Computed values

r2SCAN run on Bi2Sr2O7 in Imma, No. 74, +1% (010) biaxial strain, out-of-plane dimension fixed finished: calculated electronic band gap = 0.72 eV
PET-OMat-S+D3(BJ) (machine-learned potential) run on Au4Ag4Se3S in Cm, No. 8 (remark: doubtful: it relaxed to a cell whose proportions differ from the given one's by over 8%) finished: Γ-point frequency of the computational cell's topmost phonon branch = 297.2 cm^-1, energy relative to the composition-weighted average of AgAuS and AgAuSe in their P21/m forms = 4.393 meV/atom
LDA run on TiTe2 in P63mc, No. 186, +4.5% isotropic strain within the (0001) plane finished: lowest optical-branch frequency at the BZ center (negative for an imaginary mode) = 21.60 cm^-1
PET-OMat-S (machine-learned potential) run on ordered PdAl0.5Ga0.5 in P4/mmm, No. 123 finished: lowest optical-branch frequency at the BZ center (negative for an imaginary mode) = 74.26 cm^-1
PET-OMat-S (machine-learned potential) run on Rh5CuAl4 in P4/mmm finished: V/N = 13.4 Å³ per atom
SCAN run on PdMoV in P4/nmm, No. 129 (remark: doubtful: it includes the strain energy of another functional's geometry) finished: formation energy per atom = -0.19 eV per atom
vdW-DF2 run on La2Ir3Ge in R-3m finished: V/N = 21.4 Å³ per atom
BEEF-vdW run on MgO in R3m finished: V/N = 12.3 Å³ per atom [experimental value: MgO (Fm-3m): volume = 9.34 Å³/atom (diffraction)]
rigid-ion Morse (force field) run on SnMgO3 in P21/m, No. 11, -2.4% strain along [010], no Poisson relaxation finished: total energy per atom referenced to zero strain = 6.060 meV/atom, axial stress under uniaxial loading (tensile positive) = -6.329 GPa
TASK run on Cs2NaIrO6 in Fm-3m finished: CBM effective mass = 1.47 m0
LDA run on Al2GaAsSb2 in P3m1, No. 156 (remark: doubtful: it includes the strain energy of another functional's geometry) finished: formation energy per atom = -0.22 eV per atom
LAK run on WTi in Imma, No. 74 finished: V/N = 16.8 Å³ per atom
PET-MAD-S 1.6 (machine-learned potential) run on HfAg2 in P6/mmm finished: c44 = 23.94 GPa, Voigt-Reuss-Hill Poisson ratio ν_VRH = 0.366, polycrystalline longitudinal elastic wave velocity vl = 3.836 km/s, polycrystalline shear wave velocity = 1.766 km/s, elastic-constant Debye temperature TD = 223.9 K
rev-vdW-DF2 run on Y2GaBP4 in Pm, No. 6 (remark: doubtful: it includes the strain energy of another functional's geometry) finished: formation energy per atom = -0.66 eV per atom
HSE06 run on SnSrSe2 in R-3m, No. 166 finished: calculated minimum vertical band gap = 1.630 eV, mh* (harmonic average over directions) = 0.336 m0
PET-OMat-S (machine-learned potential) run on MgPb4SeTe4 in Imm2, on the lattice of MgHg4SeTe4 finished: lowest optical-branch frequency at the BZ center (negative for an imaginary mode) = -53.42 cm^-1
HSE06 run on La2AsO2 in I4/mmm, on the lattice of Y2AsO2 (remark: without LO-TO splitting) finished: highest Γ-point phonon frequency = 544 cm^-1
HSE06 run on Ti2C in P-3m1, No. 164 finished: average DOS within approximately ±0.2 eV of the Fermi level = 0.455 states/eV per atom, average Fermi velocity = 3.903 10⁵ m/s
PBEsol run on Ba2SeH2 in P-3m1, No. 164 finished: formation energy per atom = -1.13 eV per atom
PET-OMat-S (machine-learned potential) run on Sr2Se3 in I41md, No. 109 finished: formation energy per atom = -1.53 eV per atom
PBEsol+SOC run on Fe2Co3Ge in P-3m1, -1% uniaxial strain along [0001] finished: calculated electronic band gap = 0.00 eV
r2SCAN run on AuRhIr2Ba2B4 in C222, No. 21 finished: lowest optical-branch frequency at the BZ center (negative for an imaginary mode) = 71.04 cm^-1
HSE06 run on TaCs3S2Se2 in Fmm2, No. 42, -1% isotropic strain within the (001) plane finished: longest S–neighbour distance in the first coordination sphere = 2.252 Å, strain perpendicular to the (001) plane = 0.573 %
BEEF-vdW run on OsZrSi in P-62m, No. 189 finished: formation energy per atom = -0.84 eV per atom